Compound; Symmetry; Case; Theory; Remark; low-frequency dielectric constant; experiment
KIBr₂; P6₃/mmc; -; DFT-PBEsol; -; 6; -
Ca₅B₃O₉F; Cm; +1.5% axial strain along [010] at fixed cross-section; DFT-PBEsol; -; 12; -
Sr₃Ca₃SnS₈; R-3m; +3% axial strain in the [11-20] direction; DFT (r2SCAN); -; 11; -
alpha-quartz GeO₂; -; [1-100], [11-20] shear strain component = +2.25%; DFT (r2SCAN); -; 6; unstrained GeO2 (P42/mnm): static permittivity = 14.5 (single crystal, in the basal plane, infrared reflectance)
RbInS₂; I-4m2; -; DFT-PBEsol; -; 10; -
α-V₂O₅; Pmmn; -; DFT (r2SCAN); doubtful: two programs disagree under PBEsol; 17; static permittivity = 13.84
Li₂TlNO₄; I-42m; -; DFT (r2SCAN); -; 15; -
Rb₂Na₂MgZn₃P₄; Fmm2; -; DFT-PBEsol; doubtful; 15; -
C; Fd-3m; -1.2% axial strain in the [111] direction; DFT (r2SCAN); -; 6; unstrained C (diamond, Fd-3m): static permittivity = 5.7 (dc)
CoPSe; P2₁3; -; DFT-PBEsol; doubtful; 31; -
Na2TaBiO6; R3; +1.6% biaxial strain in the (10-10) plane; DFT-PBEsol; -; 53; -
LaYO₄; P1; +1.5% equibiaxial strain in (010); DFT (r2SCAN); -; 15; -
ZnInAlS₄; I-4; +1.5% equibiaxial strain in (100); DFT-PBEsol; -; 9; -
Lu₂C₃N₆; R-3c; +1.6% axial strain in the [1-100] direction; DFT (r2SCAN); -; 8; -
Zr₄Rh₄BiSb₃; P-43m; -; DFT-PBEsol; doubtful; 23; -
K2MgSnS4; I-42m; on the lattice of K2MgGeS4; DFT (r2SCAN); -; 7; -